DFT results

1. InGaAl2Sb2As2 (Pm): PBEsol formation energy per atom -0.17 eV/atom
2. GeSb2Se2Te2 (R3m), 2D sheet, number of layers: 1: LDA (remark: doubtful) E_vac − E_CBM 5.06 eV
3. AlNbO4 (Cmmm): PBE theoretical lowest direct band-gap energy E_dir 1.498 eV
4. chalcopyrite CuInSe2, (110) surface plane, slab thickness = 4.1 Å: PBEsol IP 5.32 eV; vs experiment: CuInSe2 (I-42d): ionisation energy = 5.65 eV (single crystal, (011) face, photoelectron spectroscopy)
5. LiPSe2 (Cc): PW91 volume per atom 21.9 Å³ per atom
6. rock-salt InN (Fm-3m), (001) surface plane, slab thickness = 7.0 Å: PBE (remark: doubtful) density of electronic states g(E) within roughly 0.2 eV on either side of the Fermi level 0.119 states/eV per atom
7. BaSrTi2O6 (R3m), neutral point defect Vac_Ti (site 2 of 2), 30-atom host supercell, chemical potentials taken from the elemental phases: MACE-MPA-0+D3(BJ) (machine-learned potential) defect formation energy 12.73 eV
8. Y2ScIn3N6 (C2), C substituting for N (site 3 of 3), 16.7% C: r2SCAN total spin magnetic moment of the cell 1 μB, largest local magnetic moment (spin contribution) 0.363 μB
9. CoVP2 (P6_3/mmc): PBE density of electronic states g(E) within roughly 0.2 eV on either side of the Fermi level 0.590 states/eV per atom, Hill shear modulus 92.71 GPa, Hill Young's modulus EH 238.2 GPa, C11 256.3 GPa, C12 121.7 GPa, C13 150.2 GPa
10. SnPb2Mg3Se6 (C2/m), (010) surface plane, slab thickness = 18.5 Å: PBE E_surf 0.40 J/m²
11. ZnZr2 (Fmmm): PBE density of electronic states g(E) within roughly 0.4 eV on either side of the Fermi level 0.935 states/eV per atom
12. Cu2CdSnTe2S2 (Fmm2): PBEsol cell parameter a 8.283 Å, lattice parameter b 8.292 Å, lattice constant c 11.59 Å, density ρ 5.654 g/cm³, mean NN distance 2.426 Å, mean nearest-neighbour (NN) distance of tellurium for a coordination number of 4 2.661 Å
13. Ba2SrHf3O9 (Cmmm), point defect Cl_O (site 4 of 4), site fraction 1/18: PBE (remark: doubtful) energy of substitution 4.64 eV
14. W2MoS6 (P1), point defect Ta_Mo, site fraction 1/4: optB88-vdW theoretical widest gap in the density of states around EF 0.791 eV, theoretical highest occupied to lowest unoccupied eigenvalue gap 0.000 eV
15. Co2GeSi (P21): HSE06 (remark: doubtful: the step to a band edge, which was taken from another method's bands, may not hold here) theoretical band-gap energy 0.00 eV
16. InGaSeTe (P-6m2), point defect P_Te, site fraction 1/8: PBE+D3(BJ) (remark: doubtful: the moment doesn't fit the electron count, so bands are partly filled on this k-mesh) total spin magnetic moment of the cell 0.556 μB, largest local magnetic moment (spin contribution) 0.044 μB
17. MgInAlO4 (R3m): PBEsol CBM effective mass 0.30 m_0
18. defect chalcopyrite CdIn2Te4 (I-4): PBE cell parameter a 6.407 Å, lattice constant c 12.70 Å, density ρ 5.431 g/cm³, mean NN distance 2.852 Å, mean nearest-neighbour (NN) distance of indium for a coordination number of 4 2.851 Å; vs experiment: a = 6.205, c = 12.401 Å (X-ray diffraction), density = 5.9 g/cm³ (defect chalcopyrite)
19. Zn2GeSiN4 (Pc): HSE06@PBE theoretical band-gap energy 4.04 eV
20. full-Heusler NbFe2Al (Fm-3m), Mo substituting for Nb, 1 in 8: MACE-MPA-0 (machine-learned potential) energy of substitution 0.86 eV
21. CoNi2Sn2S2 (C2/m): PBE (remark: doubtful: it includes the strain energy of another functional's geometry) formation energy per atom -0.34 eV/atom
22. MgZn3O4 (Pmm2), neutral point defect Vac_Mg, -1% biaxial strain in the (001) plane, 32-atom supercell: LDA total spin magnetic moment of the cell 1.968 μB, largest local magnetic moment (spin contribution) 0.287 μB
23. Si3Ge3N8 (Pm): PBEsol cell parameter a 7.815 Å, lattice parameter b 2.995 Å, lattice constant c 7.845 Å
24. HfTi3O8 (P2), neutral Li interstitial, 24-atom cell, from the pure elements: PBE defect formation energy -0.67 eV
25. LaPtGe (I4_1md), (110) surface plane, slab thickness = 4.6 Å: PBE E_surf 0.95 J/m²
26. Ga5AlAs6 (R3), neutral point defect As_Al, periodic cell with 48 atoms: PBE (remark: doubtful) total spin magnetic moment of the cell 0.246 μB, largest local magnetic moment (spin contribution) 0.020 μB
27. ScAlN2 (R3m): LDA theoretical band-gap energy 2.96 eV
28. Mn2AlB2 MAB phase (Cmmm), (100) surface plane, slab thickness = 5.7 Å: PBEsol magnetization M 0.51 μB/atom
29. HfZrC2 (R-3m), neutral point defect Vac_Hf, periodic cell with 32 atoms: PBEsol mean outward relaxation of the nearest neighbours around the defect 0.089 Å, largest displacement of a host atom 0.091 Å
30. Zn2SnGeO6 (R3), neutral point defect Sn_Zn (site 2 of 2), periodic cell with 40 atoms: HSE06@PBE theoretical widest gap in the density of states around EF 2.341 eV, theoretical highest occupied to lowest unoccupied eigenvalue gap 0.697 eV
31. KO3Cl, (010) slab, thickness ≈ 8 Å, S substituted for the outermost O: HSE06@PBE E_vac − E_CBM 2.26 eV
32. SrB6 (Pm-3m), (110) surface plane, slab thickness = 5.9 Å: r2SCAN E_vac − EF 4.87 eV; vs experiment: SrB6 (Pm-3m): work function = 2.67 eV (thermionic emitter)